compound; space group; system; functional; result
In₃₁AsO₄₈; R3; -; r²SCANh; formation energy -1.79 eV per atom
MgZr₃Tc₂; Fd-3m; -; r²SCAN; bulk modulus 134 GPa
Ca₂Ni₆As₅; C2/m; -; r²SCAN; bulk modulus 97 GPa
LiCuP; C2/m; (10-1) surface; r²SCAN; surface energy 0.09 J/m²
Y₃O₄Cl; Cmcm; -; PBEsol ΔSCF, scaled to measurement; estimated energy of Ce³⁺'s lowest 4f-5d absorption 3.32 eV
Cd3Ta(H2PO3)8·4H2O; P1; -; r²SCAN+rVV10; formation energy -1.43 eV per atom
Cu2MnSiSe4; Pmn21; -; r²SCAN+rVV10; formation energy -0.50 eV per atom
Li₃PdCu₃(41-50); P6₃/m; -; r²SCAN; surface energy 0.89 J/m²
Er2SbSe; Pmmn; -; r²SCAN; "density 8.58 g/cm³; energy above competing phases 12 meV/atom; states at Fermi level 0.31 per eV per atom"
Sr2HfS4; Pbam; -; HSE06; "computed least direct gap 2.39 eV; computed band gap with spin-orbit coupling 2.38 eV"
KSrVO₄; Pnma; -; r²SCAN+rVV10; computed band gap 4.28 eV
V₆MoMn; P4/mmm; -; r²SCAN; formation energy -0.06 eV per atom